Simulation summary

Within optB88-vdW, a neutral Ga antisite on the Te site (Ga(Te)) (next to 1 Ga and 2 V) in monoclinic VGaTe₄ (P2/m) (relative to the pure elements, supercell of 24 atoms) (remark: doubtful: it includes the strain energy of another functional's geometry) is found to have an E_form of 0.77 eV. Within GGA-PBE, monoclinic Nb₂As₃P (C2/m) is found to have an average distance from Nb to its 9 nearest neighbors of 2.723 angstrom. Within r²SCAN, a (112̄0) slab of hexagonal Pd₂ThH₂ (P6/mmm) (slab thickness = 4.6 Å) is found to have an E_surf of 1.01 J/m2. Within r²SCAN, a (001) slab of β-antimony dioxide (C2/c) (slab thickness = 14.3 Å) is found to have a calculated E_gap of 0.00 eV. When bulk SbO2 (phase not stated) is measured, the optical gap is 2.95 eV (UV spectroscopy). A sheet of rhombohedral dibismuth tritelluride (R3̄m) (2-layer) was studied in PBE+D3(BJ), where its IP equals 4.97 eV. When Bi2Te3 (R-3m) is measured, the ionisation energy is 5.3 eV (photoemission threshold). Within GGA-PBEsol, MgFeF4 (Cmmm) (remark: doubtful) is found to have a wavenumber of the lowest-lying optical phonon at the Brillouin zone centre (negative if imaginary) of -74.82 cm⁻¹. The neutral Mg vacancy (V(Mg)) (site 3 of 3) in orthorhombic CdMg₃F₈ (Pmmm) (supercell of 36 atoms) was studied in GGA-PBEsol (remark: doubtful), where its net magnetic moment of the simulation cell (spin only) equals 2 Bohr magnetons. Within PBEsol+U, a (010) film of dicadmium stannate (approx. thickness 10 Å, Mg instead of the outermost Cd) is found to have a calculated minimum vertical band gap of 1.365 eV. A (110) slab of tetragonal CuFe (P4/mmm) (slab thickness = 3.5 Å) was studied in GGA-PBE, where its net magnetization equals 1.47 μB/atom. Within MACE-MPA-0+D3(BJ) (machine-learned potential), rhombohedral Sb₂SeTe₂ (R3m) is found to have an average volume per atom of 29.5 Å3/atom. Measurements on Sb2SeTe2 (R-3m) find a volume of 30.32 Å³/atom (302 K, diffraction). A (100) slab of tetragonal Ga₃N₂As (I4̄m2) (slab thickness = 7.0 Å) was studied in PBE+D3(BJ) (remark: doubtful: it includes the strain energy of another functional's geometry), where its E_surf equals 0.99 J/m2. A sheet of WMoSeS2Te was studied in HSE06@PBE, where its calculated E_gap equals 2.02 eV. Within GGA-PBE, the (11-20) surface of YAlN2 (R3m) (6.8 Å film) is found to have an average nearest-neighbor distance of 1.957 angstrom, a z_max − z_min of the slab's atomic positions of 5.548 angstrom and a separation of the closest pair of atoms of 1.845 angstrom. O substituting for P in InGaP2 (R-3m) (1 in 14) was studied in GGA-PBE, where its mean density of states in a window of roughly ±0.4 eV centred on EF equals 0.398 states/eV per atom. A sheet of rhombohedral W₄SeS₇ (R3m) (2-layer) was studied in PET-MAD-S 1.6+D3(BJ) (machine-learned potential), where its cleavage energy Ecl equals 0.51 J/m2. Within GGA-PBEsol, a (101̄0) slab of indium mononitride (slab thickness = 9.2 Å) is found to have an IP of 5.15 eV.